PBEsol+DMFT run on LuVPO (Pmma), +2% biaxial strain in the (100) plane, other dimensions held finished: maximum PM-phase persistent d-shell moment = 2.837 μ_B, largest instantaneous d-shell moment m_inst = 3.009 μ_B
DFT-HSE06 run on N8Nb3Rb4Ta (P-4, No. 81) finished: calculated electronic band gap = 2.9 eV
DFT-r2SCAN run on CoIn5Yb (P4/mmm, No. 123) finished: DOS within ~0.2 eV of EF = 0.390 states/eV per atom
DFT-r2SCAN run on Cl6KTc (R-3m, No. 166), sheared by +1.12% between the [1-100] and [11-20] axes finished: DOS within ~0.2 eV of EF = 1.373 states/eV per atom, E_strained − E_unstrained = 0.020 meV atom⁻¹, shearing stress (τ) = 0.025 GPa
DFT-r2SCAN run on CoNi4PdPt2Si4 (Amm2, No. 38), (001) plane strained biaxially by +1% finished: volume = 12 A^3/atom
DFT-PBEsol run on Cu8W (I4/mmm, No. 139) finished: DOS within ~0.2 eV of EF = 0.459 states/eV per atom
HSE12s run on C8H18N2S4 (C2/m, No. 12) finished: calculated minimum vertical band gap = 3.271 eV
mBJ run on CdS (P3m1, No. 156) finished: mh* (harmonic average over directions) = 0.599 m0; vs measured: CdS (P63mc): hole mass = 0.8 m_e (300 K)
DFT-r2SCAN run on In4PdSc5 (P4/mmm, No. 123), at the lattice parameters of Sc5PdGe4 finished: DOS within ~0.2 eV of EF = 0.640 states/eV per atom
DFT-r2SCAN run on SrAuO2 (C2/m), -1% uniaxial strain along [010] finished: E_strained − E_unstrained = 0.859 meV atom⁻¹, σ (uniaxial, tension positive) = -1.554 GPa
DFT-HSE06 run on AlCsTe2 (Immm, No. 71), pressure: 4 GPa finished: longest Cs–neighbour distance in the first coordination sphere = 3.814 Å, (V − V0)/V0 = -22.12 %
vdW-DF3-opt2 run on C12H18Cd2Cl4N6Te2 (P-1, No. 2) (remark: doubtful) finished: average electron effective mass = 5.03 m0
PET-OMat-S (machine-learned potential) run on LiMgP (P4/nmm, No. 129) finished: stiffness matrix element C44 = 57.68 GPa, VRH Poisson's ratio = 0.193, vL (polycrystal) = 7.465 km s⁻¹, S-wave velocity of the polycrystalline material = 4.604 km s⁻¹, Debye temperature (elastic) = 600.2 K
DFT-PBEsol run on La2N2Te2Ti (I4/mmm, No. 139) finished: volume = 20 A^3/atom
vdW-DF3-opt2 run on CaGeSe2 (Fd-3m, No. 227) finished: ΔHf = -1.1 eV/atom
DFT-PBEsol run on CaCl4I2RbV (C2, No. 5), AFM stacking of FM (010) layers finished: net magnetization = 0.0 μB per atom
HSEsol run on Ti2IrGa3 (R-3m) finished: DOS within ~0.2 eV of EF = 0.412 states/eV per atom
DFT-r2SCAN run on CsK2NiF6 (P-1) finished: net magnetization = 0.1 μB per atom
DFT-HSE06 run on Ge2O8TiZr (I-4, No. 82) finished: volume = 10 A^3/atom
DFT-r2SCAN run on Ag3Br8Cu (R-3m, No. 166) finished: DOS within ~0.4 eV of EF = 0.876 states/eV per atom
r2SCAN+D3(BJ) run on C2H6O6 (P2_1/c, No. 14), pressure: 3 GPa finished: average electron effective mass = 3.95 m0
DFT-PBEsol run on A-type Dy2O3 finished: net magnetization = 2.0 μB per atom
rev-vdW-DF2 run on Se3Te5W2Zr2 (P3m1, No. 156) finished: DOS within ~0.4 eV of EF = 0.432 states/eV per atom
PET-OMAD-S (machine-learned potential) run on CaN4Sr (C2, No. 5), pressure: 8 GPa finished: volume = 12 A^3/atom
DFT (LDA) run on Cd2Fe3Ga (P4/mmm, No. 123) (remark: doubtful: it relaxed to a cell whose proportions differ from the given one's by over 8%) finished: B0 = 154 GPa
DFT-r2SCAN run on PtTa8 (I4/mmm, No. 139) finished: volume = 18 A^3/atom
DFT-r2SCAN run on Cu3Sn (P6_3/mmc, No. 194), (11-20) plane strained biaxially by -2.4% finished: calculated electronic band gap = 0.0 eV; vs measured: unstrained Cu3Sn (Cmcm): band gap = 0 eV (metallic, no gap)
HSE06+BSE run on CoO2S2Sr2Zn (P3m1, No. 156) finished: exciton binding energy (lowest direct state) = 2.230 eV, energy of the first bright exciton = 2.619 eV
rVV10 run on thiourea (CH4N2S) (Pnma, No. 62) finished: average electron effective mass = 1.52 m0
DFT-r2SCAN run on AsCsNa2Se4 (I-42m, No. 121) finished: VRH shear modulus G = 8.18 GPa, aggregate Young's modulus Y (VRH) = 21.58 GPa, stiffness matrix element C11 = 40.31 GPa, stiffness matrix element C12 = 18.07 GPa, stiffness matrix element C13 = 11.67 GPa
DFT-r2SCAN run on L12 Pt3In (Pm-3m), -0.8% uniaxial strain along [110] finished: DOS within ~0.2 eV of EF = 0.718 states/eV per atom, average electron speed at the Fermi level = 4.182 10⁵ m/s, E_strained − E_unstrained = 0.676 meV atom⁻¹, σ (uniaxial, tension positive) = -1.740 GPa
rVV10 run on ClF3Sn (Cmcm, No. 63), pressure: 4 GPa (remark: without LO-TO splitting) finished: maximum zone-center phonon frequency (no LO-TO splitting) = 638 cm⁻¹